Formula  Space group  Case  Functional  Result  experiment
TaMo₂Se₂Te₄  P3m1, #156  -  r2SCAN+rVV10  cell length a 3.506 Å; unit cell dimension c 21.27 Å; volumetric mass density 7.635 g/cm³; mean distance to the closest neighbouring atom 2.679 Å  -
TaRu2  P6422  -  DFT (r2SCAN)  cell length a 4.827 Å; unit cell dimension c 6.811 Å; volumetric mass density 13.88 g/cm³; mean distance to the closest neighbouring atom 2.651 Å; shortest Ta–neighbor distance in the first coordination shell 2.651 Å; first-shell Ta bond distance (max.) 2.812 Å  -
In₂CuAu₃Sn₃  P3m1, #156  -  DFT (r2SCAN)  cell length a 4.616 Å; unit cell dimension c 11.16 Å; volumetric mass density 10.00 g/cm³; mean distance to the closest neighbouring atom 2.762 Å  -
Ag₃InAl₂Se₆  I-4, #82  -  DFT (r2SCAN)  cell length a 6.047 Å; unit cell dimension c 33.75 Å; volumetric mass density 5.201 g/cm³; mean distance to the closest neighbouring atom 2.480 Å; shortest In–neighbor distance in the first coordination shell 2.601 Å; first-shell In bond distance (max.) 2.602 Å  -
C₆H₁₆O₄P₂  P-1, #2  at a pressure of 8 GPa  HSE06+D3  cell length a 4.397 Å; b lattice parameter 6.034 Å; unit cell dimension c 7.762 Å; volumetric mass density 1.870 g/cm³; mean distance to the closest neighbouring atom 1.113 Å; shortest C–neighbor distance in the first coordination shell 1.087 Å  C6H16O4P2 (P-1): a = 5.109, b = 6.242, c = 8.88 Å (single crystal, 294.2 K, single-crystal X-ray diffraction, on the paper's own axes)
Cu₄ZnCdSn₂S₈  C2, #5  under biaxial strain of +2% in the (001) plane  hybrid DFT (HSE06)  cell length a 7.927 Å; b lattice parameter 11.26 Å; unit cell dimension c 7.665 Å; volumetric mass density 4.494 g/cm³; mean distance to the closest neighbouring atom 2.375 Å; shortest Sn–neighbor distance in the first coordination shell 2.421 Å  -
YRh₃B₂  P6/mmm, #191  -  DFT (r2SCAN)  cell length a 5.392 Å; unit cell dimension c 3.124 Å; volumetric mass density 8.850 g/cm³; mean distance to the closest neighbouring atom 2.356 Å  -
Fe4CoNi15  P4/mmm  -  DFT (r2SCAN)  cell length a 3.502 Å; unit cell dimension c 17.64 Å; volumetric mass density 8.928 g/cm³; mean distance to the closest neighbouring atom 2.476 Å; shortest Ni–neighbor distance in the first coordination shell 2.476 Å; first-shell Ni bond distance (max.) 2.488 Å  -
Hf₄CN  Cmmm, #65  -  DFT (r2SCAN)  cell length a 7.562 Å; b lattice parameter 7.578 Å; unit cell dimension c 3.292 Å; volumetric mass density 13.03 g/cm³; mean distance to the closest neighbouring atom 2.244 Å  -
Mg₄TiSnO₈  P-1, #2  under biaxial strain of -0.5% in the (001) plane  DFT (r2SCAN)  cell length a 5.667 Å; b lattice parameter 5.974 Å; unit cell dimension c 6.020 Å; volumetric mass density 3.862 g/cm³; mean distance to the closest neighbouring atom 1.952 Å; shortest O–neighbor distance in the first coordination shell 1.939 Å  -
lithium bromide  P6₃mc, #186  at a pressure of 3 GPa  DFT-PBEsol  cell length a 3.994 Å; unit cell dimension c 6.340 Å; volumetric mass density 3.293 g/cm³; mean distance to the closest neighbouring atom 2.421 Å  LiBr (rock salt, Fm-3m) at ambient pressure: density 3.47 g/cm³ (295 K, X-ray density)
Ba4Mg4AsP3O2  Amm2  -1.5% biaxial strain in the (010) plane  hybrid DFT (HSE06)  cell length a 6.059 Å; b lattice parameter 6.161 Å; unit cell dimension c 16.48 Å; volumetric mass density 4.568 g/cm³; mean distance to the closest neighbouring atom 2.511 Å; shortest O–neighbor distance in the first coordination shell 2.160 Å  -
Ni₄Te₃SO₄  I4mm, #107  spin-paired calculation  DFT-PBEsol  cell length a 5.261 Å; unit cell dimension c 14.14 Å; volumetric mass density 6.056 g/cm³; mean distance to the closest neighbouring atom 2.081 Å  -
Ge₂SiN₄  I-42d, #122  [001] axis strained uniaxially by -2%  hybrid DFT (HSE06)  cell length a 6.755 Å; unit cell dimension c 6.459 Å; volumetric mass density 5.170 g/cm³; mean distance to the closest neighbouring atom 1.762 Å; shortest Ge–neighbor distance in the first coordination shell 1.837 Å; first-shell Ge bond distance (max.) 1.841 Å  -
In₃Ga₂BSb₆  P3m1, #156  under biaxial strain of -2% in the (11-20) plane  DFT (r2SCAN)  cell length a 4.347 Å; unit cell dimension c 21.29 Å; volumetric mass density 5.741 g/cm³; mean distance to the closest neighbouring atom 2.593 Å; shortest In–neighbor distance in the first coordination shell 2.739 Å; first-shell In bond distance (max.) 2.785 Å  -
ScAsS  P4/nmm, #129  -  DFT (r2SCAN)  cell length a 3.675 Å; unit cell dimension c 8.086 Å; volumetric mass density 4.620 g/cm³; mean distance to the closest neighbouring atom 2.654 Å  -